According to PBEsol, V$_2$FeCo$_3$ (C2) (biaxial ε$_∥$ = +3%, (001) plane) has a d$_{max}$ from Co to its first coordination shell of 2.695 angstrom and a strain along the (001) plane normal of -2.112 %.
According to rSCAN, FePbGe (Ima2) has a calculated band gap of 0.0 eV.
At the PBEsol level, BaAg$_2$SiS$_3$Se (Cmm2) shows a reciprocal of the direction-averaged inverse hole effective mass of 0.456 m₀, a frequency of the highest optical mode at Γ in the computed cell of 515.2 cm^-1 and a total-energy difference E − E(ordered Cm) of 1.532 meV atom⁻¹.
According to HSE06, LiLa$_2$RuO$_6$ (C2/m) ((001)-plane biaxial strain: -3.6%, cell clamped out of plane) has a calculated band gap of 2.1 eV.
According to PBEsol, MoP (P63/mmc) (-2% biaxial strain in the (0001) plane) has a DOS within ~0.2 eV of E$_F$ of 0.424 states/eV per atom, a Fermi-surface average of v$_F$ of 6.060 10⁵ m/s, a total energy per atom referenced to zero strain of 13.60 meV atom⁻¹ and an avg. in-plane stress (+ = tension) of -7.933 GPa.
At the vdW-DF-C09 level, L12 VRh$_3$ shows a DOS within ~0.2 eV of E$_F$ of 0.594 states/eV per atom, a Fermi-surface average of v$_F$ of 4.887 10⁵ m/s, a polycrystalline shear modulus in the Voigt-Reuss-Hill approximation of 172.5 GPa, a Young's modulus (Voigt–Reuss–Hill average) of 430.6 GPa, a C$_{11}$ of 445.3 GPa and a C$_{12}$ of 204.3 GPa.
According to MN15-L, CIN (R3m) (pressure: 4 GPa) has an effective mass of electrons of 0.58 m₀.
At the r2SCAN level, RuCo$_2$IrRh$_2$Al$_6$ (Pmm2) (Pmm2 ordered phase, 33% dissimilar pairs) shows a cell length a of 2.943 angstrom, a cell length b of 5.849 angstrom, a c of 8.808 angstrom, a D$_{calc}$ of 8.529 g/cm3 and a mean nearest-neighbor separation of 2.515 angstrom.
At the PBEsol level, Co$_3$Pd$_2$Si$_5$ (P4/mmm) (with the lattice vectors of Co$_3$Ni$_2$Si$_5$) shows a DOS within ~0.2 eV of E$_F$ of 0.587 states/eV per atom, a polycrystalline shear modulus in the Voigt-Reuss-Hill approximation of 68.84 GPa, a Young's modulus (Voigt–Reuss–Hill average) of 193.0 GPa, a C$_{11}$ of 363.0 GPa, a C$_{12}$ of 297.7 GPa and a C$_{13}$ of 311.6 GPa.
According to PET-OMat-S (machine-learned potential), BeHg2Zn2Se5 (R3m) has a polycrystalline shear modulus in the Voigt-Reuss-Hill approximation of 20.12 GPa, a Young's modulus (Voigt–Reuss–Hill average) of 53.33 GPa, a C$_{11}$ of 72.93 GPa, a C$_{12}$ of 37.71 GPa, a C$_{13}$ of 34.06 GPa and a C$_{33}$ of 106.1 GPa.
According to HSE06, B5Al3PSb7 (Pmm2) (-0.8% uniaxial strain along [100]) (remark: doubtful) has a calculated minimum direct band gap of 0.211 eV.
At the vdW-DF-cx level, La$_5$Nb$_2$O$_{12}$ (C2/m) (remark: doubtful: it includes the strain energy of another functional's geometry) shows a ΔH$_f$ of -3.5 eV/atom.
In the lab, unstrained Bi2O2Se (tetragonal anti-ThCr2Si2 type, I4/mmm) shows an electron mass of 0.17 m_e (single crystal, in the basal plane, Shubnikov-de Haas). According to r2SCAN, Bi$_2$O$_2$Se (I4/mmm) (uniaxially strained by -0.8% along [100]) has an effective mass of electrons of 0.19 m₀.
According to r2SCAN, Cu$_2$CrSiSe$_4$ (Pmn2$_1$) (biaxial ε$_∥$ = +2.4%, (100) plane) has a cell length a of 7.836 angstrom, a cell length b of 6.677 angstrom, a c of 6.717 angstrom, a D$_{calc}$ of 4.943 g/cm3, a mean nearest-neighbor separation of 2.362 angstrom and a minimum first-shell coordination distance d$_{min}$ of Si of 2.304 angstrom.
According to CHGNet 0.3.0 (machine-learned potential), Hf$_2$Ti$_4$NiSb (Pm) (biaxial ε$_∥$ = +1.6%, (100) plane) has a total energy per atom referenced to zero strain of 6.016 meV atom⁻¹ and an avg. in-plane stress (+ = tension) of 3.236 GPa.
According to PET-OMat-S (machine-learned potential), Y3FeSn (Pm-3m) has a polycrystalline shear modulus in the Voigt-Reuss-Hill approximation of 22.13 GPa, a Young's modulus (Voigt–Reuss–Hill average) of 58.41 GPa, a C$_{11}$ of 86.42 GPa, a C$_{12}$ of 37.76 GPa, a C$_{44}$ of 20.78 GPa and a ν (Hill average) of 0.320.
At the M06-SX level, C$_{12}$H$_4$F$_4$Cl$_2$O$_2$ (P-1) (pressure: 4 GPa) shows a calculated band gap of 2.3 eV.
According to PBEsol, Sr$_3$MoO$_6$ (C2/m) has a photon energy at which the absorption coefficient reaches 10 μm⁻¹ of 2.851 eV, a power reflection coefficient at 589 nm of 17.52 %, a refractive index at 589 nm of 2.440, an optical extinction coefficient at a wavelength of 589 nm of 0.000, a refractive index at 193 nm of 2.424 and an optical extinction coefficient at a wavelength of 193 nm of 0.378.
According to r2SCAN, ordered AuI$_2$Br$_{0.5}$Cl$_{0.5}$ (Pm) has a cell volume per atom of 37 Å^3/atom.
According to optB88-vdW, NbMo$_7$ (P4/mmm) (under +1.2% shear between [100] and [001]) has a DOS within ~0.2 eV of E$_F$ of 0.558 states/eV per atom.
At the r2SCAN level, ordered LiAuSe$_{0.5}$S$_{0.5}$ (C2/m) (biaxial ε$_∥$ = +0.5%, (010) plane) shows a cell volume per atom of 24 Å^3/atom.
According to mBEEF, WZnO$_2$ (R-3m) has a DOS within ~0.2 eV of E$_F$ of 0.410 states/eV per atom and a Fermi-surface average of v$_F$ of 6.002 10⁵ m/s.
At the TASK level, CsCuF$_6$ (R-3) (remark: doubtful: the cell may not be fully relaxed) shows an effective mass of electrons of 5.54 m₀.
According to SCAN+rVV10, C$_{12}$H$_{16}$Cl$_2$CuN$_4$O$_8$ (P-1) has a ΔH$_f$ of -0.2 eV/atom.
According to SOGGA11, C$_{14}$H$_{22}$CuN$_4$ (P-1) has a net magnetic moment μ of 0.0 μB per atom.
At the HISS level, Cr$_7$Ge (Pm-3) shows a cell volume per atom of 11 Å^3/atom.
At the revM11 level, Li$_2$Bi$_2$O$_2$SSe (P4mm) shows a calculated band gap of 6.8 eV.
According to SevenNet-0 (machine-learned potential), zinc-blende MnN has a polycrystalline shear modulus in the Voigt-Reuss-Hill approximation of 13.71 GPa, a Young's modulus (Voigt–Reuss–Hill average) of 40.06 GPa, a C$_{11}$ of 207.6 GPa, a C$_{12}$ of 151.9 GPa, a C$_{44}$ of 8.17 GPa and a ν (Hill average) of 0.461.
At the PET-OMAD-S (machine-learned potential) level, Ta$_3$Cu$_2$Al$_4$ (C2/m) shows a cell volume per atom of 15 Å^3/atom.
At the PBEsol level, H6VO3F3 (R3m) shows a cell volume per atom of 9 Å^3/atom.
At the MS-PBEl level, Cr$_4$N (Pm-3m) (remark: doubtful: a missing or small moment may come from starting with too little spin, or none) shows a ΔH$_f$ of 0.2 eV/atom.
According to LDA, MoSnS2Se2 (C2/m) (on the lattice of HfSnS2Se2) has a calculated band gap of 0.0 eV.